Calculated properties

At the DFT (PBEsol) level, Mg₅S₄Te(112̄0) surface (R3̄m) (5.7 Å slab) shows an ionization energy of 4.33 eV. At the MACE-MPA-0 (machine-learned potential) level, As₂Sb₂S₃Te₃(010) surface (C2/m) (8.0 Å slab) shows a surface energy of 0.10 J/m2. According to HSE06@PBE, a (112̄0) slab of Cs₂PtC₂ (cesium platinum carbide) (P3̄m1) (5.6 Å slab) has a theoretical band gap of 1.30 eV. At the DFT (PBEsol) level, ScVNO(112̄0) surface (R3m) (9.0 Å slab) (remark: doubtful) shows a mean distance to the nearest neighbour of 1.996 Å, a distance between the film's outermost nuclei of 7.608 Å and a shortest distance between two atoms of 1.905 Å. According to MACE-MPA-0 (machine-learned potential), a neutral Pb vacancy (site 1 of 4) in SnPb₄S₃Te₂ (Cm) (relative to the pure elements, supercell of 30 atoms) (remark: doubtful: it includes the strain energy of another functional's geometry) has a defect formation energy of 1.08 eV. According to DFT (PBEsol), the (010) surface of CuGaSSe (Cc) (3.8 Å film) has an ionization energy of 5.70 eV. Measurements on ZnO (P63mc) find an electron affinity of 4.35 eV (approximate). According to PBE0@PBE, zinc oxide(110) surface (F4̄3m) (8.2 Å slab) has an electron affinity of 4.32 eV. At the PET-OMat-S (machine-learned potential) level, Hf₂NbN₃ (hafnium niobium nitride) (P3̄m1) shows a volume of 11.5 Å³/atom. At the DFT (PBEsol) level, Ti₂CrN₃ (titanium chromium nitride) (Immm) shows a density of states within about 0.4 eV of the Fermi level of 0.399 states/eV per atom, a spin polarisation near the Fermi level of -10.34 % and a largest spin moment on one atom of 1.766 μB. At the SevenNet-l3i5 (machine-learned potential) level, a neutral native O interstitial in ilmenite cadmium metastannate (relative to the pure elements, supercell of 40 atoms) shows a defect formation energy of 1.83 eV. Measurements on TiO2 (rutile, P42/mnm) find a mean surface energy of 2.2 J/m² (surface enthalpy). At the DFT-LDA level, a (100) slab of rutile (titanium dioxide) (7.0 Å slab) (remark: doubtful: it includes the strain energy of another functional's geometry) shows a surface energy of 1.14 J/m2. At the DFT (PBE) level, Pb₃SSeTe(112̄0) surface (P3m1) (8.6 Å slab) shows an ionization energy of 4.62 eV. According to PBE+D4, Bi2O2Te (I4/mmm) has a density of states within about 0.2 eV of the Fermi level of 0.038 states/eV per atom. At the DFT-LDA level, a (001) slab of Sc₂AlN₃ (scandium aluminum nitride) (Immm) (18.5 Å slab) shows an electron affinity of 3.10 eV. At the RPBE level, lithium gallium telluride(112̄0) surface (R3m) (8.7 Å slab) (remark: doubtful: it includes the strain energy of another functional's geometry) shows a surface energy of 0.08 J/m2. When Al2O3 (amorphous) is measured, the electron affinity is 3 eV. At the DFT (PBEsol) level, theta-alumina(001) surface (5.5 Å slab) shows an electron affinity of 3.58 eV. According to PET-OMAD-S (machine-learned potential), substitutional Br on the Se site in ullmannite-type PdSbSe (1 out of 8) has a substitution energy of 0.42 eV. As measured, CdInGaS4 (P3m1) has a volume of 24.13 Å³/atom (diffraction). According to DFT (PBEsol), CdInGaS₄ (cadmium indium gallium sulfide) (Ama2) has a volume of 24.0 Å³/atom. At the DFT (PBE) level, a neutral Pd-on-Ni antisite in L12 Ni3Pd (Pm-3m) (32-atom cell) shows a density of states within about 0.4 eV of the Fermi level of 1.512 states/eV per atom, a spin polarisation near the Fermi level of -65.45 %, a net spin moment of the cell of 19.04 μB and a largest spin moment on one atom of 0.754 μB. Experimentally, Ba2CoO4 (P21/c) has an ordered moment of 2.69 μB (for Co, at 5 K, by neutron diffraction, on a single crystal). According to r2SCANh, Ba₂CoO₄ (barium cobalt oxide) (Pnma) (remark: not the ground state) has a theoretical widest gap near the Fermi level of 2.280 eV, a theoretical gap between filled and empty levels of 2.280 eV and a largest spin moment on one atom of 3.139 μB. At the EAM (force field) level, NiAgCu₂ intermetallic (P4mm) (remark: doubtful: it relaxed to a cell whose proportions differ from the given one's by over 8%) shows a bulk modulus of 113 GPa. At the DFT (PBEsol) level, nickel monosilicide(100) surface (Pmmn) (17.7 Å slab) shows a density of states within about 0.2 eV of the Fermi level of 0.304 states/eV per atom. At the DFT (PBEsol) level, Na4SeS (P4/mmm) shows a highest zone-centre vibration of the computed cell of 241.5 cm⁻¹ and an energy of mixing from Na2S and Na2Se in the Fm-3m structure of 4.13 meV/atom. According to DFT (PBEsol), substitutional Mn on the Cd site in Cd₂SSe (P4̄m2) (dopant: Mn, 12.5%) has a theoretical widest gap near the Fermi level of 0.367 eV and a theoretical gap between filled and empty levels of 0.367 eV.